{"compound": "Ba2FeOsO6", "space_group": "Fm-3m", "method": "DFT (r2SCAN)", "magnetic moment [μB/atom]": 0.00}
{"compound": "Mn3O6Ta", "space_group": "P1", "method": "r2SCAN+U", "formation energy [eV/atom]": -2.45}
{"compound": "AgGaO2", "space_group": "Pna21", "experiment": "volume = 13.59 Å³/atom (293 K, diffraction)", "method": "DFT (r2SCAN)", "volume [Å³/atom]": 13.6}
{"compound": "B2CMo3", "space_group": "Cmmm", "method": "DFT (r2SCAN)", "formation energy [eV/atom]": -0.34}
{"compound": "CeLuO5Yb3", "space_group": "R3m", "method": "r2SCAN+U", "magnetic moment [μB/atom]": 0.01}
{"compound": "Fe2O5Sr3", "space_group": "Immm", "method": "HSE06+D3", "calculated least direct gap [eV]": 2.27, "density [g/cm³]": 5.38}
{"compound": "BCrF5", "space_group": "C2", "method": "r2SCAN+rVV10", "formation energy [eV/atom]": -2.92}
{"compound": "Tl2HgGeTe4", "space_group": "I-42m", "method": "r2SCAN with spin-orbit coupling", "spin splitting at the valence edge in r2SCAN [meV]": 1, "Rashba coefficient of the valence edge in r2SCAN [eV Å]": 0.11, "share of the valence edge's spins on one axis in r2SCAN [%]": 50, "overall share of the valence edge's spins on one axis in r2SCAN [%]": 50, "spin splitting at the conduction edge in r2SCAN [meV]": 9}
{"compound": "Be4O13S3", "space_group": "P-43m", "method": "DFT-PBE", "volume [Å³/atom]": 17.2}
{"compound": "LaBO3", "space_group": "Pnma", "method": "DFT (r2SCAN)", "calculated least direct gap [eV]": 5.29}
{"compound": "Li5Fe2N4", "space_group": "I222", "method": "r2SCAN+rVV10", "magnetic moment [μB/atom]": 0.00}
{"compound": "NaGd4As3S2", "space_group": "R-3m", "method": "r2SCAN+rVV10", "calculated band gap [eV]": 0.00}
{"compound": "Au5Ca", "space_group": "F-43m", "method": "DFT (r2SCAN)", "formation energy [eV/atom]": -0.44}
{"compound": "CuF2", "space_group": "I41/amd", "experiment": "CuF2 (P21/c): density = 4.85 g/cm³", "method": "r2SCAN+D4", "density [g/cm³]": 4.58, "energy above competing phases [meV/atom]": 66}
{"compound": "ordered K0.5Na0.5BH4", "space_group": "R-3m", "method": "DFT (r2SCAN)", "density [g/cm³]": 1.24, "energy above competing phases [meV/atom]": 1, "cohesive energy [eV/atom]": 3.17}
{"compound": "beta-H3RbSi", "method": "r2SCAN+rVV10", "calculated band gap [eV]": 2.17}